DFT results

formula & symmetry & experiment & theory & remark & result \\
\hline
C2SSr2 & P4/nmm, #129 & - & r2SCAN meta-GGA & - & net magnetic moment μ 0.00 μ_B/atom \\
CrIr2Zn & P63/mmc, #194 & - & r2SCAN meta-GGA & - & formation energy -0.19 eV/atom \\
KO3Sb & Fd-3m, #227 & - & HSE06 hybrid DFT & - & net magnetic moment μ 0.00 μ_B/atom \\
Bi4F4La2Te7 & R-3m, #166 & - & HSE06 hybrid DFT & - & calculated bandgap energy 1.25 eV \\
Ni9O10 & P-1, #2 & - & r2SCAN+U & - & highest magnetic moment on any atom 1.66 μB; magnetization 0.00 T; energy of the lowest non-ferromagnetic order relative to the ferromagnetic state -68.4 meV per magnetic atom \\
Cr3Fe2O12 & R32, #155 & - & r2SCAN+U & - & formation energy -1.59 eV/atom \\
AgBiK2 & Cmcm, #63 & AgBiK2 (C2221): volume = 35.01 Å³/atom (diffraction) & HSEsol & - & cell volume per atom 35.0 Å³ per atom \\
Ag3Co2F7 & P-1, #2 & - & r2SCAN+U & the magnetic order is undecided & highest magnetic moment on any atom 2.62 μB; magnetization 0.00 T; energy of the lowest non-ferromagnetic order relative to the ferromagnetic state -0.2 meV per magnetic atom \\
Ca2O6WZn & R3, #146 & - & HSE06 hybrid DFT & - & calculated smallest valence-to-conduction band separation at the same k-point 4.95 eV; volumetric mass density 5.90 g/cm3; energy relative to the most stable decomposition products 56 meV atom⁻¹ \\
NaO10V4 & Pna21, #33 & - & r2SCAN+U & the magnetic order is undecided & net magnetic moment μ 0.07 μ_B/atom \\
RbS3Ta & Pnma, #62 & - & r2SCAN+rVV10 & - & net magnetic moment μ 0.00 μ_B/atom \\
TaMoC2 & R-3m & - & r2SCAN meta-GGA & - & cell volume per atom 10.7 Å³ per atom \\